AgInTe2 (silver indium telluride) (space group P-4m2, no. 115) / PBEsol / volume: 33.1 Å³ per atom; vs experiment: AgInTe2 (I-42d): volume 33.02 Å³/atom (diffraction)
LuF3 (lutetium fluoride) (space group P-3m1, no. 164), pressure: 12 GPa / PBEsol / volume: 11.9 Å³ per atom
CoNiRu2 (space group Cm, no. 8) / optB88-vdW / volume: 12.4 Å³ per atom
Al4Te2SeS (space group P3m1) / PBEsol0 / calculated smallest direct gap: 2.726 eV
Fe2CoAl (space group P4/mmm) / LDA / magnetic moment: 1.32 μB per atom
NiPdSi2 (space group Pmn21, no. 31), -3% (100) biaxial strain / PET-MAD-S 1.6 (machine-learned potential) / volume: 13.2 Å³ per atom
C3NTa2W2 (space group Fmm2, no. 42), -1.5% (001) biaxial strain / PET-MAD-S 1.6 (machine-learned potential) / volume: 10.6 Å³ per atom
ordered GaSe0.75S0.25 (space group P3m1, no. 156) / PBE+D3(BJ) / elastic constant C33: 37.73 GPa / elastic constant C44: 9.13 GPa
S2Se2SnZr (space group C2, no. 5), -3% [010] uniaxial strain / PBE0@PBE / calculated band gap: 2.82 eV
ScAlO3 (scandium aluminate) (space group R-3c, no. 167), pressure: 2.5 GPa / HSEsol / calculated smallest direct gap: 5.781 eV
Ga2PSb (space group R-3m) / PBE / density: 5.859 g/cm³ / mean distance to the nearest neighbour: 2.663 Å / lattice constant a: 3.719 Å / lattice constant c: 20.74 Å / mean distance from the Ga site to its 6 nearest neighbours: 2.769 Å
HfS3SeZr (space group P3m1, no. 156) / r2SCAN (remark: doubtful: it includes the strain energy of another functional's geometry) / formation energy: -1.76 eV per atom